At the PBE+D3(BJ) level, AlB2As3 (P-6m2) (at 8 GPa) shows a change in volume of -11.38 %.
According to DFT (PBE), HfTaNb2C4 (P-6m2) has a volume of 13.6 Å³ per atom.
At the PBE+D3(BJ) level, AgBiAsI (R3m, No. 160) (remark: doubtful) shows a shear modulus (Hill average) of 10.63 GPa, a Young's modulus (Hill average) of 29.59 GPa, an elastic constant C11 of 73.25 GPa, an elastic constant C12 of 35.95 GPa, an elastic constant C13 of 36.52 GPa and an elastic constant C33 of 53.15 GPa.
According to optB88-vdW, ZrMoSe3Te (P3m1) has a density of states within about 0.2 eV of the Fermi level of 0.398 states/eV per atom.
At the PET-OMat-S (machine-learned potential) level, Mn2GaAl2Pb (P4mm, No. 99) shows a formation energy of 0.02 eV per atom.
According to r²SCAN+D3(BJ), ordered Ga0.5Al0.5As0.5Sb0.5 (Pmm2, No. 25) has a calculated band gap of 0.52 eV.
According to DFT (PBEsol), Fe5Co3PtNi (Amm2, No. 38) (+1% biaxial strain in the (001) plane) has a magnetic moment of 1.82 μB per atom.
At the DFT (PBEsol) level, Au3Cu5O4 (C2, No. 5) (on the lattice of In3Cu5O4) shows a density of states within about 0.4 eV of the Fermi level of 0.171 states/eV per atom.
According to DFT (LDA), TaMoS2Se2 (P-6m2, No. 187) (+3% biaxial strain in the (0001) plane, other dimensions held) (remark: doubtful: the average over energy may be far from the value at the Fermi level itself, and can even change the other way) has a density of states within about 0.2 eV of the Fermi level of 0.440 states/eV per atom.
At the DFT (r2SCAN) level, TlSe-type TlInS2 shows a volume of 26.1 Å³ per atom. As measured, TlInS2 (P63/mmc) has a volume of 23.63 Å³/atom (diffraction).
At the PBE+D3(BJ) level, 2H-SnS2 (P-3m1, No. 164) shows a shear modulus (Hill average) of 23.29 GPa, a Young's modulus (Hill average) of 57.42 GPa, an elastic constant C11 of 125.9 GPa, an elastic constant C12 of 32.61 GPa and an elastic constant C13 of 13.65 GPa.
At the DFT (PBEsol) level, ordered Cd0.5Hg0.5S (P3m1, No. 156) (P3m1 order with 50% unlike pairs) shows a lattice constant a of 4.146 Å, a lattice constant c of 20.24 Å, a density of 6.234 g/cm³ and a mean distance to the nearest neighbour of 2.530 Å.
According to DFT (PBE), ordered CuIn0.5Al0.5Se2 (P-3m1, No. 164) (+1.5% uniaxial strain along [11-20]) has a hole mass (harmonic mean over directions) of 0.625 m_e, an energy relative to the unstrained cell of 0.764 meV/atom and a uniaxial stress, positive in tension of 0.699 GPa.
According to GW (G0W0 from PBE), ScAlO3 (R3c, No. 161) has a calculated band gap of 7.38 eV.
At the DFT (r2SCAN) level, InP (P6_3mc, No. 186) (on the lattice of InAs) shows a calculated band gap of 0.51 eV. In experiments on InP (P63mc), the band gap is 1.42 eV (nanostructure, 300 K, photoluminescence).
At the DFT (PBEsol) level, CrSi2-type TaGe2 shows a volume of 15.8 Å³ per atom. In experiments on it, the volume is 15.79 Å³/atom (diffraction).
At the DFT (LDA) level, Bi2Te3 (R-3m, No. 166) (+1% biaxial strain in the (0001) plane) (remark: doubtful: the gap is so narrow that the bands may be crossed or inverted) shows a calculated smallest direct gap of 0.132 eV. When unstrained Bi2Te3 (R-3m) is measured, the smallest direct gap is 0.18 eV.
At the DFT (PBEsol) level, HfSi3O8 (P3m1) shows an electron effective mass of 0.66 electron masses.
According to RPBE, ordered Hf0.5Zr0.25Ti0.25S2 (P-42m, No. 111) (at 5 GPa) (remark: doubtful) has an electron effective mass of 0.54 electron masses.
According to PBE0@PBE, PbI2 (P42/mnm) has a calculated band gap of 3.18 eV. In the lab, PbI2 (P-3m1) shows a band gap of 2.3 eV.
At the PET-OMat-S (machine-learned potential) level, Mn3PtNi8 (P4/mmm, No. 123) (+2.4% biaxial strain in the (001) plane) shows an energy relative to the unstrained cell of 8.375 meV/atom and a mean in-plane stress, positive in tension of 4.480 GPa.
At the r²SCAN+D3(BJ) level, Sr6GaN5 (P6_3/mcm, No. 193) shows a bulk modulus of 69 GPa.
According to SevenNet-0 (machine-learned potential), Ge2Si9C (P3m1) (+1.6% biaxial strain in the (0001) plane) has a volume of 19.7 Å³ per atom.
According to DFT (PBEsol), Cs3ZnBr5 (I4/mcm, No. 140) (-4.5% biaxial strain in the (001) plane) has a volume of 36.2 Å³ per atom.